Computed values

Within DFT-PBEsol, a sheet of B2PN is found to have a theoretical band gap E_g of 1.61 eV.
Within DFT-PBE, CoNiSi2 in P21 (+2% uniaxial strain along [001], other dimensions held) is found to have a theoretical band gap E_g of 0.00 eV.
Within HSE06@PBE, BiNbO4 in P-4m2 is found to have a theoretical band gap E_g of 2.18 eV. When BiNbO4 (Pnna) is measured, the optical gap is 3.08 eV (at an unstated temperature, by diffuse reflectance, on a polycrystal).
Within DFT-PBEsol, WTiNb2O8 in Pm is found to have a theoretical band gap E_g of 0.00 eV.
Ge2Sb2O5 in P-3m1 was studied in HSEsol, where its theoretical band gap E_g equals 0.00 eV.
ordered Ba0.5Sr0.5HfO3 in P4/mmm (ε_biax = +1.5% in the (110) plane) was studied in DFT-PBEsol, where its theoretical band gap E_g equals 3.41 eV.
ordered HgSe0.5Te0.5 in R3m was studied in PBE0 (remark: doubtful: the k-mesh, or the interpolation on it, may be too coarse), where its theoretical band gap E_g equals 0.44 eV.
BaIn4Si3 in P4/mmm was studied in DFT-PBE, where its theoretical band gap E_g equals 0.00 eV.
Mo2SeTe3 in P3m1 was studied in GW (G0W0@PBEsol), where its theoretical band gap E_g equals 0.93 eV.
Cd2Bi in P63/mmc (at 6 GPa) was studied in DFT-PBEsol, where its theoretical band gap E_g equals 0.00 eV.
A freestanding sheet of BiSbGa2Te6 (biaxially strained in plane by +3%) was studied in HSE06@PBE, where its theoretical band gap E_g equals 0.85 eV.
ZrTi3Si4 in P21/m (+2.25% uniaxial strain along [010]) was studied in TPSS, where its theoretical band gap E_g equals 0.00 eV.